{"compound": "PbGeO2", "space_group": "Pnma", "method": "r2SCAN+rVV10", "remark": "doubtful: it includes the strain energy of another functional's geometry", "formation energy [eV per atom]": -1.3}
{"compound": "tetragonal WPt", "space_group": "P4/nmm, No. 129", "method": "GGA-PBEsol", "volume [Å³ per atom]": 15}
{"compound": "tetragonal CrFeZnGa", "space_group": "P4mm, No. 99", "method": "SevenNet-0 (machine-learned potential)", "volume [Å³ per atom]": 13}
{"compound": "orthorhombic AlB₃N₄", "space_group": "Imm2, No. 44", "method": "PBE+D3(BJ)", "remark": "doubtful", "lattice constant b [Å]": 12.55}
{"compound": "HfPtS4", "space_group": "P2/m", "system": "+2.4% biaxial strain in the (100) plane", "method": "PBE+D3(BJ)", "lowest optical phonon at the zone centre (negative if imaginary) [cm⁻¹]": -75.21}
{"compound": "orthorhombic BrF₃", "space_group": "Cmc2₁, No. 36", "system": "+3% uniaxial strain parallel to [001]", "method": "r2SCAN+D3(BJ)", "remark": "doubtful", "volume [Å³ per atom]": 15, "measured": "unstrained BrF3 (Cmc21): volume = 16.07 Å³/atom (diffraction)"}
{"compound": "TiO2", "space_group": "P42/nmc", "system": "at 16 GPa", "method": "LAK", "volume [Å³ per atom]": 9, "measured": "TiO2 (P42/mnm) at ambient pressure: volume = 10.39 Å³/atom (diffraction)"}
{"compound": "monoclinic TiSiO₄", "space_group": "P2, No. 3", "system": "(001) plane strained biaxially by -1.5%", "method": "GGA-PBEsol", "lattice constant a [Å]": 5.728, "lattice constant b [Å]": 5.249, "lattice constant c [Å]": 9.266, "density [g/cm³]": 2.503, "mean distance to the nearest neighbour [Å]": 1.677, "shortest distance from O to its first shell of neighbours [Å]": 1.626}